Computed values

According to r²SCAN+D4, a neutral P interstitial (P_i) in Al7P2As5 [I-4m2] (vs. pure elements, 70 atoms/cell) (remark: doubtful: it includes the strain energy of another functional's geometry) has an E_form of 2.9 eV.
According to DFT-PBEsol, the (110) surface of MnPdAl2 [P4/mmm] (8.0 Å film) has a density of states N(E) averaged over approximately EF ± 0.2 eV of 0.537 states/eV per atom, a spin polarization near the Fermi level of -19.70 % and a largest local spin magnetic moment μ_spin of 2.844 μ_B.
According to DFT-r2SCAN, the (100) surface of FeGe2 [I4/mcm] (8.7 Å film) has a surface energy σ of 1.3 J/m2.
According to DFT-r2SCAN, U2W [I4/mmm] has a cell volume per atom of 19 Å^3/atom.
According to DFT-r2SCAN, K2Ni3S4(010) surface [Fddd] (9.9 Å slab) has a WF of 4.2 eV.
At the r²SCAN+D3(BJ)-ATM+SOC level, L12 Pt3Sn [Pm-3m] shows a density of states N(E) averaged over approximately EF ± 0.2 eV of 0.335 states/eV per atom and a ⟨vF⟩ of 2.590 10⁵ m/s.
At the r²SCAN+rVV10 level, RbAgC2(110) surface [P4/mmm] (12.6 Å slab) shows an ionisation energy of 5.0 eV.
According to DFT-HSE06, Nb substituting for Ti in L12 TiAl3 [Pm-3m] (1 in 8) has a density of states N(E) averaged over approximately EF ± 0.4 eV of 0.447 states/eV per atom.
At the SevenNet-l3i5+D3(BJ) (machine-learned potential) level, La2Si2O7 [C2/m] shows a lowest optical phonon frequency at Γ (imaginary shown as negative) of 49.08 cm⁻¹.
At the DFT-r2SCAN level, Be incorporated on the Al sublattice (Be_Al) (site 1 of 2) in D022 NbAl3 (x_Be = 6.67%) shows a density of states N(E) averaged over approximately EF ± 0.4 eV of 0.225 states/eV per atom.
According to DFT-PBEsol, Ge incorporated on the B sublattice (Ge_B) (next to 4 As) in B4PAs2Sb [R3m] (1-in-16 replacement) has a ΔE_sub of 2.0 eV.
According to DFT-HSE06, Ba incorporated on the Sc sublattice (Ba_Sc) in wolframite-type ScNbO4 (1-in-4 replacement) has a calculated largest energy gap near the Fermi level of 2.471 eV, a calculated energy gap between occupied and unoccupied states of 2.007 eV, a total magnetization of the cell of 1 μ_B and a largest local spin magnetic moment μ_spin of 0.494 μ_B. As measured, undoped ScNbO4 (monoclinic wolframite-type, P2/c) has a band gap of 4.8 eV (powder, UV-vis diffuse reflectance).